{"compound": "3C-silicon carbide", "space_group": "F-43m", "method": "GFN1-xTB (tight binding)", "cell volume per atom [Å³ per atom]": 11.3, "experiment": "volume = 10.35 Å³/atom (diffraction)"}
{"compound": "CaMgAgAlS4", "space_group": "I-4", "method": "LDA", "cell volume per atom [Å³ per atom]": 22.8}
{"compound": "ordered PbSi0.25Ge0.75", "space_group": "P3m1", "system": "biaxial ε_∥ = -0.75%, (10-10) plane", "method": "r2SCAN", "cell volume per atom [Å³ per atom]": 31.0}
{"compound": "tellurium trioxide (TeO3)", "space_group": "R-3c", "system": "biaxial ε_∥ = -3%, (0001) plane", "method": "LDA", "cell volume per atom [Å³ per atom]": 10.6, "experiment": "unstrained TeO3 (R-3c): volume = 11.27 Å³/atom (diffraction)"}
{"compound": "Al4AsBi3", "space_group": "R3m", "method": "optPBE-vdW", "cell volume per atom [Å³ per atom]": 30.9}
{"compound": "C11b HfPd2", "method": "MACE-MPA-0 (machine-learned potential)", "cell volume per atom [Å³ per atom]": 17.4}
{"compound": "NbRh2Hg", "space_group": "Fmmm", "method": "PET-MAD-S 1.6 (machine-learned potential)", "cell volume per atom [Å³ per atom]": 16.0}
{"compound": "MgZrIrIn", "space_group": "F-43m", "system": "biaxial ε_∥ = +3%, (001) plane", "method": "optB88-vdW", "cell volume per atom [Å³ per atom]": 18.5}
{"compound": "ordered Zn0.2Hg0.8S0.2Se0.2Te0.6", "space_group": "Cm", "method": "r2SCAN+D4", "cell volume per atom [Å³ per atom]": 30.1}
{"compound": "ordered Cd0.25Mg0.75S0.5Te0.5", "space_group": "Pm", "system": "biaxial ε_∥ = +0.75%, (001) plane", "method": "PBEsol", "cell volume per atom [Å³ per atom]": 28.2}
{"compound": "Co3NiCu2Sn2", "space_group": "Fmmm", "method": "PBEsol", "cell volume per atom [Å³ per atom]": 12.7}
{"compound": "Hf2ZnN", "space_group": "R-3m", "system": "biaxial ε_∥ = +1.2%, (0001) plane", "method": "PET-OMat-S (machine-learned potential)", "cell volume per atom [Å³ per atom]": 15.9}
{"compound": "InLuZn", "space_group": "P-62m", "method": "HISS", "cell volume per atom [Å³ per atom]": 21.4}
{"compound": "TiGeO4", "space_group": "I-4m2", "system": "biaxial ε_∥ = -2%, (001) plane", "method": "rigid-ion Morse (force field)", "cell volume per atom [Å³ per atom]": 10.7}
{"compound": "Hf3Ni6Zn2Ga", "space_group": "Immm", "method": "PBEsol", "cell volume per atom [Å³ per atom]": 13.4}
{"compound": "Ti6CoSe2", "space_group": "P-62m", "method": "AM05", "cell volume per atom [Å³ per atom]": 15.0}
{"compound": "FeB-type HfSi", "space_group": "Pnma", "method": "HSE12s", "cell volume per atom [Å³ per atom]": 17.0, "experiment": "volume = 16.97 Å³/atom (diffraction)"}
{"compound": "Ta3ZrW2", "space_group": "P4/mmm", "system": "+2% uniaxial strain along [001]", "method": "EAM (force field)", "cell volume per atom [Å³ per atom]": 17.8}
{"compound": "CBiO3", "space_group": "R-3m", "method": "HSE06+D3", "cell volume per atom [Å³ per atom]": 13.8}
{"compound": "L12 TiCo3", "system": "biaxial ε_∥ = -1.5%, (001) plane", "method": "PBEsol", "remark": "doubtful: the cells may be in different spin or electronic states, so their differences needn't come from the stated change", "cell volume per atom [Å³ per atom]": 10.9, "experiment": "unstrained TiCo3 (Pm-3m): volume = 11.80 Å³/atom (diffraction)"}
{"compound": "ordered FeAl1.5Ga0.5", "space_group": "C2", "method": "SevenNet-0 (machine-learned potential)", "cell volume per atom [Å³ per atom]": 13.0}
{"compound": "Ti3C2As", "space_group": "P63/mmc", "method": "PBEsol", "cell volume per atom [Å³ per atom]": 11.9}
{"compound": "TcPd2PtO6", "space_group": "Cmmm", "method": "PET-OMat-S (machine-learned potential)", "cell volume per atom [Å³ per atom]": 11.5}
{"compound": "SrZnPd2Ga", "space_group": "I-4m2", "method": "HSE06", "cell volume per atom [Å³ per atom]": 20.5}
{"compound": "Cd3Zn3S2Se4", "space_group": "P3m1", "method": "r2SCAN+D3(BJ)-ATM", "cell volume per atom [Å³ per atom]": 24.3}
{"compound": "PbSi7C8", "space_group": "P-4m2", "method": "r2SCAN", "cell volume per atom [Å³ per atom]": 11.2}
{"compound": "rutile-type zirconia", "system": "at 4 GPa", "method": "rigid-ion Morse (force field)", "cell volume per atom [Å³ per atom]": 12.6, "experiment": "ZrO2 (P21/c) at ambient pressure: volume = 11.72 Å³/atom (diffraction)"}
{"compound": "BaRhSi3", "space_group": "I4mm", "method": "HSE06", "cell volume per atom [Å³ per atom]": 19.0}
{"compound": "Bi3GaO", "space_group": "Pm-3m", "method": "HSE06", "cell volume per atom [Å³ per atom]": 24.2}
{"compound": "ordered Cs0.5Na0.5H2N", "space_group": "Pm", "method": "PET-OMAD-S (machine-learned potential)", "cell volume per atom [Å³ per atom]": 15.6}
{"compound": "CdSb2PbO6", "space_group": "R3", "method": "r2SCAN+rVV10", "cell volume per atom [Å³ per atom]": 15.8}
{"compound": "TaWMo2N4", "space_group": "P-3m1", "method": "r2SCAN+SOC", "cell volume per atom [Å³ per atom]": 10.2}